First-principles data

ReSi₂ (space group I4/mmm, tetragonal)
functional: DFT (r2SCAN)
volume: 13.1 Å³ per atom
measured: volume 12.58 Å³/atom (diffraction)